[PBE] Sn4Pt (Ccce), (1 1 0)-oriented surface, t_film = 5.6 Å: computed bandgap energy = 0.00 eV; vs experiment: bulk Sn4Pt (orthorhombic Sn4Pt type, Ccce): band gap = 0 eV (metallic, no gap)
[PBEsol] HfZn2GeO6 (R3): a-axis length = 5.138 Å, unit cell dimension c = 13.75 Å
[PBEsol] Sn6V5NbY (Cmm2) (remark: doubtful: it includes the strain energy of another functional's geometry): alloy formation enthalpy from the P6/mmm parent compounds YNb6Sn6 and YV6Sn6 = 9.716 meV atom⁻¹
[PBEsol] Al4YLa3O12 (Im-3m): volume per atom = 10.5 Å³ per atom
[PBE] ScYN2 (P3m1), Mn replacing Sc (Mn(Sc)) (site 3 of 3), 1 out of 9: a-axis length = 3.320 Å, unit cell dimension c = 16.21 Å, doped-site bond distance d_avg, averaged over the 6 nearest neighbours = 2.213 Å, atomic volume change ΔΩ/Ω0 = -1.703 %
[PBE] In5P3AsSb (R3m), (11-20)-oriented surface, t_film = 6.5 Å: computed bandgap energy = 0.61 eV
[LDA] AlInN2 (Pna21), (1 0 0)-oriented surface, t_film = 11.4 Å (remark: doubtful: it includes the strain energy of another functional's geometry): surface formation energy = 1.99 J/m2
[PBEsol] Co3Ru (P63/mmc), (0001) surface, 8.0 Å film (remark: doubtful): near-Fermi-level density of states (DOS, window half-width ≈ 0.2 eV) = 1.700 states/eV per atom
[LDA] SnHfSe4 (P-3m1), I replacing Se (I(Se)) (next to 3 Hf), 1 out of 16 (remark: doubtful: it includes the strain energy of another functional's geometry): substitutional energy = -0.07 eV
[PW91] Mo2W, (001)-oriented film, ~13 Å thick ({110} of the parent cubic lattice): near-Fermi-level density of states (DOS, window half-width ≈ 0.2 eV) = 0.777 states/eV per atom
[non-SCC DFTB+LJ (tight binding)] C4Si (R-3m), (10-11)-oriented surface, t_film = 7.1 Å: surface formation energy = 1.57 J/m2
[PBE+rVV10L] GaAuLi2 (F-43m), (1 1 0)-oriented surface, t_film = 4.4 Å (remark: doubtful: it includes the strain energy of another functional's geometry): surface formation energy = 0.87 J/m2
[MACE-MPA-0 (machine-learned potential)] TaBaSbO6 (P312), neutral native Sb interstitial (Sb(i)), 27-atom cell, chemical potentials of the pure elements: ΔEf = 2.32 eV
[r2SCAN] CuSnPF (P4/mmm), neutral Cu vacancy (V(Cu)), 32-atom cell, chemical potentials of the pure elements (remark: doubtful: it includes the strain energy of another functional's geometry): ΔEf = -0.12 eV
[PBEsol] AlMnVB2 (Amm2): E_f = -0.57 eV/atom
[MACE-MPA-0+D3(BJ) (machine-learned potential)] hafnium titanate (P2/c): E_f = -3.48 eV/atom; vs experiment: HfTiO4 (orthorhombic alpha-PbO2 type, disordered, Pbcn): formation enthalpy = -2034 kJ/mol (powder, 298 K, oxide-melt solution calorimetry with tabulated oxide enthalpies)
[PBE] WSSe (P3m1), sheet, 4 layers (remark: doubtful): E_vac − E_VBM = 3.34 eV
[PBEsol] rock salt tantalum(IV) carbide (Fm-3m), (1 1 0)-oriented surface, t_film = 11.0 Å: WF = 4.17 eV; vs experiment: TaC (Fm-3m): work function = 3.8 eV
[WC] L12 FeNi3, (1 1 1)-oriented surface, t_film = 4.1 Å (remark: doubtful: it includes the strain energy of another functional's geometry): surface formation energy = 2.33 J/m2
[PBE] Al8SbAs5Bi2 (I-42m) (remark: doubtful): orientationally averaged effective hole mass (harmonic average) = 0.129 mₑ
[PBE] chalcopyrite silver aluminium diselenide (I-42d), Sn replacing Al (Sn(Al)), 1 out of 8 (remark: doubtful): cell spin magnetic moment = 0.100 Bohr magnetons, largest local magnetic moment (spin contribution) = 0.015 Bohr magnetons
[PBE] MoW2Si6 (Fmmm), (1 0 0)-oriented surface, t_film = 4.6 Å: WF = 4.56 eV
[PBEsol] L12 Fe3Ge, (1 1 1)-oriented surface, t_film = 4.1 Å: near-Fermi-level density of states (DOS, window half-width ≈ 0.2 eV) = 1.099 states/eV per atom, spin polarization P close to the Fermi level = -51.21 %, largest local magnetic moment (spin contribution) = 2.269 Bohr magnetons
[PBEsol] zinc blende cadmium(II) telluride, Sb replacing Te (Sb(Te)), 1 out of 16 (remark: doubtful: it includes the strain energy of another functional's geometry): substitutional energy = 1.55 eV
[PBE+D3] zinc blende cadmium monoxide, (1 1 0)-oriented surface, t_film = 7.2 Å: electron affinity = 4.93 eV
[r2SCAN] B2 ruthenium monoaluminide, (1 1 0)-oriented surface, t_film = 6.4 Å: near-Fermi-level density of states (DOS, window half-width ≈ 0.2 eV) = 0.874 states/eV per atom
[PET-MAD-S 1.6 (machine-learned potential)] WMoC2 (Pmm2), neutral W vacancy, 32-atom cell, from the pure elements: ΔEf = 5.08 eV
[r2SCAN] PtZrGe2 (Pmn21), neutral antisite Pt on the Ge sublattice (Pt(Ge)) (9-fold site), 32-atom supercell: near-Fermi-level density of states (DOS, window half-width ≈ 0.4 eV) = 0.362 states/eV per atom
[PBE+D4] Au2O3 (Fdd2), (010) surface, 9.6 Å film (remark: doubtful: it includes the strain energy of another functional's geometry): surface formation energy = 1.41 J/m2
[rVV10] SnScGeSbTe5 (P3m1): incompressibility = 40 GPa
[HSE06@PBE] lithium zinc thiophosphate (I-4): computed bandgap energy = 3.80 eV; vs experiment: optical gap = 3.38 eV (at an unstated temperature)
[PET-OMat-S (machine-learned potential)] Li3Cl2Br (P3m1): arithmetic mean of the Voigt and Reuss shear moduli = 8.03 GPa, aggregate Young's modulus Y (VRH) = 21.52 GPa, C11 = 33.60 GPa, C12 = 17.85 GPa, C13 = 15.89 GPa, C33 = 35.86 GPa